Simulation summary

TiSnS4 [I-4m2] | HSE06 | calculated band gap 1.30 eV
Sr2TlAsI2 [P-6m2] | HSE06 | calculated band gap 0.71 eV
GaTiO3 [Pm-3m] | revPBE | calculated band gap 0.00 eV
Ni4MgSn [P-6m2], at a pressure of 10 GPa | PBEsol | calculated band gap 0.00 eV
Ge3SSeTe [Cm], +2.4% [001] uniaxial strain, lateral dimensions fixed | HSE06@PBE | calculated band gap 0.40 eV
TaVO5 [P21/m] | PW91 | calculated band gap 1.50 eV
PbCdTe2 [R-3m] | HSE06 | calculated band gap 0.29 eV
germanium dioxide [C2/c], (001) plane strained biaxially by -0.5% | HSE06@PBE | calculated band gap 5.49 eV [observed: unstrained GeO2 (rutile, P42/mnm): band gap = 4.68 eV (10 K, optical absorption)]
AgSbCl4 [C2/m], (100) plane strained biaxially by +1% | PBE0 | calculated band gap 3.54 eV
Si5C4Ge [P3m1] | optB88-vdW | calculated band gap 0.00 eV
InAl2P3 [Cmc21], (001) plane strained biaxially by -1.5% | HSE06@PBE (remark: doubtful: the k-points may have missed a band edge, or a crossing of bands) | calculated band gap 2.57 eV
PbZnSSe [P3m1] | HSE06 | calculated band gap 1.21 eV
NiCuSn2 [Pmma] | LAK | calculated band gap 0.00 eV
gallium phosphate [I-4], lattice fixed to that of AlPO4 | HSE06 | calculated band gap 6.51 eV [observed: unstrained GaPO4 (P3121): band gap = 7.1 eV]
Sr2ZrSnO6 [C2/m] | HSE06@PBE | calculated band gap 5.57 eV
BaHfO2S [P4/mmm] | GW (G0W0@PBEsol) | calculated band gap 3.17 eV